Calculated properties

| Formula | Symmetry | lab value | Theory | Result |
|---|---|---|---|---|
| D019 Ti3Al | - | linear thermal expansion coefficient = 12 10⁻⁶/K (296 to 1273 K) | r2SCAN | orientation-averaged linear CTE (100 K) 3.9 ×10⁻⁶ K⁻¹; orientation-averaged linear CTE (200 K) 7.2 ×10⁻⁶ K⁻¹; orientation-averaged linear CTE (300 K) 8.3 ×10⁻⁶ K⁻¹; orientation-averaged linear CTE (400 K) 8.7 ×10⁻⁶ K⁻¹; orientation-averaged linear CTE (500 K) 9.0 ×10⁻⁶ K⁻¹; orientation-averaged linear CTE (700 K) 9.3 ×10⁻⁶ K⁻¹ |
| tau4-FeAl3Si2 | Pbcn | - | r2SCAN | orientation-averaged linear CTE (1000 K) 12.0 ×10⁻⁶ K⁻¹; orientation-averaged linear CTE (1300 K) 12.1 ×10⁻⁶ K⁻¹ |
| Ta3W | Immm | - | r2SCAN | orientation-averaged linear CTE (1000 K) 5.9 ×10⁻⁶ K⁻¹; orientation-averaged linear CTE (1300 K) 6.0 ×10⁻⁶ K⁻¹ |
| V2Co21B6 | Fm-3m | - | r2SCAN | orientation-averaged linear CTE (100 K) 4.2 ×10⁻⁶ K⁻¹; orientation-averaged linear CTE (200 K) 7.8 ×10⁻⁶ K⁻¹; orientation-averaged linear CTE (300 K) 9.3 ×10⁻⁶ K⁻¹; orientation-averaged linear CTE (400 K) 10.0 ×10⁻⁶ K⁻¹; orientation-averaged linear CTE (500 K) 10.3 ×10⁻⁶ K⁻¹; orientation-averaged linear CTE (700 K) 10.7 ×10⁻⁶ K⁻¹ |
| BaSr2O3 | P-3m1 | - | r2SCAN | orientation-averaged linear CTE (1000 K) 14.4 ×10⁻⁶ K⁻¹ |
| chalcopyrite ZnSnP2 | - | - | r2SCAN | orientation-averaged linear CTE (100 K) 2.1 ×10⁻⁶ K⁻¹; orientation-averaged linear CTE (200 K) 5.1 ×10⁻⁶ K⁻¹; orientation-averaged linear CTE (300 K) 6.2 ×10⁻⁶ K⁻¹; orientation-averaged linear CTE (400 K) 6.7 ×10⁻⁶ K⁻¹; orientation-averaged linear CTE (500 K) 6.9 ×10⁻⁶ K⁻¹; orientation-averaged linear CTE (700 K) 7.1 ×10⁻⁶ K⁻¹ |
| HgCdTe2 | R3m | - | r²SCAN+rVV10 | orientation-averaged linear CTE (1000 K) 4.5 ×10⁻⁶ K⁻¹; orientation-averaged linear CTE (1300 K) 4.5 ×10⁻⁶ K⁻¹ |
| Cd5TeS4 | I-4m2 | - | r²SCAN+rVV10 | orientation-averaged linear CTE (1000 K) 3.7 ×10⁻⁶ K⁻¹; orientation-averaged linear CTE (1300 K) 3.7 ×10⁻⁶ K⁻¹ |
| Ga7BN8 | Cm | - | r2SCAN | orientation-averaged linear CTE (1300 K) 6.8 ×10⁻⁶ K⁻¹ |
| SrGd2O4 | Pnma | - | r2SCAN | orientation-averaged linear CTE (100 K) 6.6 ×10⁻⁶ K⁻¹; orientation-averaged linear CTE (200 K) 10.1 ×10⁻⁶ K⁻¹; orientation-averaged linear CTE (300 K) 11.5 ×10⁻⁶ K⁻¹; orientation-averaged linear CTE (400 K) 12.0 ×10⁻⁶ K⁻¹; orientation-averaged linear CTE (500 K) 12.3 ×10⁻⁶ K⁻¹; orientation-averaged linear CTE (700 K) 12.6 ×10⁻⁶ K⁻¹ |
| ilmenite-type MgGeO3 | R-3 | linear thermal expansion coefficient = 7.77 10⁻⁶/K (333 K, X-ray powder diffraction) | r2SCAN | orientation-averaged linear CTE (100 K) 2.0 ×10⁻⁶ K⁻¹; orientation-averaged linear CTE (200 K) 5.4 ×10⁻⁶ K⁻¹; orientation-averaged linear CTE (300 K) 7.4 ×10⁻⁶ K⁻¹; orientation-averaged linear CTE (400 K) 8.5 ×10⁻⁶ K⁻¹; orientation-averaged linear CTE (500 K) 9.1 ×10⁻⁶ K⁻¹; orientation-averaged linear CTE (700 K) 9.6 ×10⁻⁶ K⁻¹ |
| Li3TaO4 | P2/c | - | r2SCAN | orientation-averaged linear CTE (100 K) 7.8 ×10⁻⁶ K⁻¹; orientation-averaged linear CTE (200 K) 16.2 ×10⁻⁶ K⁻¹; orientation-averaged linear CTE (300 K) 19.6 ×10⁻⁶ K⁻¹; orientation-averaged linear CTE (400 K) 21.0 ×10⁻⁶ K⁻¹; orientation-averaged linear CTE (500 K) 22.0 ×10⁻⁶ K⁻¹ |